Calculated properties

optPBE-vdW gives NiYSe [Amm2] an atomic volume of 18.5 Å3/atom. DFT (LDA) predicts that KLiCdS2 [P3m1] has a computed minimum direct band gap of 1.580 eV. DFT-r2SCAN predicts that NbTi2AlB [P4/mmm] has a N(E) within ~0.2 eV of EF of 0.560 states/eV per atom. DFT-r2SCAN predicts that RbTaF6 [Fm-3m] has a lowest optical phonon frequency at Γ (imaginary shown as negative) of 16.24 cm⁻¹, a mean electronic dielectric constant ε∞ of 1.656, an orientationally averaged refractive index in the long-wavelength limit of 1.287 and a double refraction (ne − no) of 0.000. DFT-PBEsol predicts that HfTaNbC2 [Imm2] (+1% biaxial strain in the (001) plane) has a lowest optical phonon frequency at Γ (imaginary shown as negative) of 122.8 cm⁻¹. DFT-PBEsol predicts that Sc4SiSe3 [I4/mmm] (+2% [100] uniaxial strain) has a N(E) within ~0.2 eV of EF of 0.415 states/eV per atom, an elastic strain energy of 4.798 meV per atom and a σ_uniaxial (tensile > 0) of 3.715 GPa. DFT-r2SCAN gives RbKHgSe [I-4m2] a highest Γ-point phonon frequency of the simulation cell of 113.7 cm⁻¹. PBEsol+DMFT predicts that NiAg5 [Cmmm] has a highest long-lived on-site d-electron moment in the paramagnetic (PM) phase of 0.453 μB, a largest instantaneous d-electron local moment of 0.992 μB and a m*/m_band of 2.016. DFT-r2SCAN gives SiO2 [I4/m] an atomic volume of 9.4 Å3/atom. Experimentally, SiO2 (P3221) has a volume of 12.56 Å³/atom (298 K, diffraction). DFT (LDA) gives LiTaN2 [I-42d] a computed band gap Eg of 1.92 eV. DFT-r2SCAN gives TaPt2Ni [I-4m2] an in-plane ρ0 × λ (⊥ c) of 16.68 10⁻¹⁶ Ω m² and a ρλ along the c-axis of 13.62 10⁻¹⁶ Ω m². PET-MAD-S 1.6 (machine-learned potential) gives In4S3 [R-3m] a compression modulus of 41 GPa. DFT-HSE06 gives InAl5GaP4Sb3 [Cm] a computed band gap Eg of 0.96 eV. SOGGA11 predicts that Mg3SSe2 [Immm] (+2% isotropic strain within the (001) plane) has an elastic strain energy of 6.489 meV per atom and an average in-plane normal stress (+ tensile, − compressive) of 2.727 GPa. DFT-PBEsol gives Na2Li3InO4 [C2] a GH of 28.04 GPa, a Young's modulus (Voigt–Reuss–Hill average) of 73.27 GPa, a highest Γ-point phonon frequency of the simulation cell of 596.2 cm⁻¹, an energy relative to the composition-weighted average of Li5InO4 and Na5InO4 in their C2/m forms of 30.43 meV per atom, a νH of 0.307 and a longitudinal sound velocity vl (polycrystalline) of 5.518 km/s. DFT-r2SCAN gives Rb2CuAgZn2Se4 [C2/m] (-2.4% [100] uniaxial strain, lateral dimensions fixed) an elastic strain energy of 1.951 meV per atom and a σ_uniaxial (tensile > 0) of -0.998 GPa. MACE-MPA-0 (machine-learned potential) predicts that TaV2Si6 [C222] has a compression modulus of 214 GPa. BLYP predicts that ordered PbGeSe0.5S0.5Te [Pm] has a heat of formation of -0.33 eV per atom. DFT-r2SCAN predicts that Cd2HgS2Te [I-4m2] has a heat of formation of -0.51 eV per atom. DFT-HSE06 gives Ca2InO3F [P4/nmm] a volumetric mass density of 4.271 g cm⁻³, an average nearest-neighbor distance of 2.117 Å, a lattice parameter a of 4.067 Å, a lattice parameter c of 12.32 Å and a mean radius of the first coordination shell around the calcium site of 2.337 Å. DFT-PBEsol gives CsK2Tl3I6 [Cm] a heat of formation of -1.17 eV per atom. DFT-HSE06 predicts that Ca4MgTe5 [Immm] has a volumetric mass density of 4.379 g cm⁻³, an average nearest-neighbor distance of 3.108 Å, a lattice parameter a of 4.436 Å, a lattice constant b of 6.323 Å, a lattice parameter c of 22.24 Å and a mean bond length at the Te site for 6-fold coordination of 3.149 Å. DFT-r2SCAN gives ZnSi [Pnma] (same cell size and shape as MgSi) a N(E) within ~0.4 eV of EF of 0.259 states/eV per atom. r²SCAN+D3(BJ) predicts that Sc2ZnSiO6 [R3] has a hole eff. mass (directional harmonic avg.) of 1.533 mₑ. PET-OMAD-S (machine-learned potential) gives ordered CdS0.5Se0.5 [P-4m2] (+3% isotropic strain within the (110) plane) an elastic strain energy of 5.943 meV per atom and an average in-plane normal stress (+ tensile, − compressive) of 1.251 GPa. WC gives MgWRh2 [P4/mmm] a ΘD (elastic) of 398.0 K. rMGGAC gives AsSeO [I4/mmm] a computed band gap Eg of 0.00 eV. v2-sregTM predicts that NaMoCl6 [R-3] has a N(E) within ~0.2 eV of EF of 0.621 states/eV per atom, a spin polarization near the Fermi level of 99.99 % and a largest local magnetic moment (spin contribution) of 0.891 μB. optB88-vdW predicts that Rh3Ge2 [P-3m1] has an atomic volume of 15.6 Å3/atom. DFT-HSE06 predicts that ordered In0.75Al0.25P0.5As0.5 [C2] has a heat of formation of -0.43 eV per atom. DFT-r2SCAN gives TaMo3C2N2 [P3m1] an atomic volume of 10.4 Å3/atom. MACE-MPA-0 (machine-learned potential) predicts that CaMgTl2BrCl5 [P1] has a heat of formation of -1.76 eV per atom.